Cd2STe in P3m1
functional: B3LYP
calculated min. direct gap: 1.106 eV

AlBPSb in R3m
functional: PBE+D3(BJ)
calculated min. direct gap: 1.540 eV

Ba2SrTi3O9 (barium strontium titanium oxide) in P3m1
functional: TPSS
calculated min. direct gap: 2.839 eV

AlGaV2Se8 (aluminum gallium vanadium selenide) in C2, under biaxial strain of +0.75% in the (001) plane
functional: DFT (PBE)
calculated min. direct gap: 0.155 eV

27R-silicon carbide in R3m, under biaxial strain of +2.4% in the (0001) plane
functional: DFT (PBEsol)
calculated min. direct gap: 3.006 eV
expt.: unstrained SiC (cubic, F-43m): smallest direct gap 6.0 eV (300 K)

GaAl2N3 (gallium aluminum nitride) in Immm, +1.6% [100] uniaxial strain
functional: DFT-LDA
calculated min. direct gap: 2.623 eV
expt.: GaAl2N3 (alloy, P63mc): band gap 4.87 eV (film, optical transmittance and reflectance)

Al2O3 (alumina) in R-3, under biaxial strain of -1.5% in the (0001) plane
functional: DFT (PBE)
calculated min. direct gap: 5.942 eV
expt.: unstrained Al2O3 (R-3c): band gap 8.8 eV

w-boron arsenide
functional: GFN1-xTB (tight binding)
calculated min. direct gap: 2.582 eV
expt.: BAs (zinc blende, F-43m): smallest direct gap 4.12 eV (300 K, spectroscopic ellipsometry)

AlBN2 in P-6m2
functional: HSE06 hybrid DFT
calculated min. direct gap: 3.685 eV

NaBaZrBiO6 in F-43m, +2.4% biaxial (001) strain at constant perpendicular cell length
functional: HSE06@PBE
calculated min. direct gap: 2.367 eV

GaAs (gallium arsenide) in R-3m
functional: HSE06@PBE
calculated min. direct gap: 1.190 eV
expt.: GaAs (F-43m): band gap 1.42 eV (300 K, bulk)

AlB5As6 in Pm
functional: GFN1-xTB (tight binding)
calculated min. direct gap: 0.262 eV

ordered CdSe0.25Te0.75 in Pmm2, under biaxial strain of -1.5% in the (100) plane
functional: WC
calculated min. direct gap: 0.442 eV

stishovite (SiO2) in P42/mnm, +1.5% shear strain between [110] and [001]
functional: DFT (PBEsol)
calculated min. direct gap: 5.313 eV
expt.: unstrained SiO2 (P42/mnm): optical gap 8.75 eV (single crystal, 290 K, optical absorption threshold)

KLiH2O2 in P-4m2
functional: PBE0@PBE
calculated min. direct gap: 5.946 eV

Ba2ZnWO6 (barium zinc tungstate) in Fm-3m
functional: GW (G0W0 from PBE)
calculated min. direct gap: 4.443 eV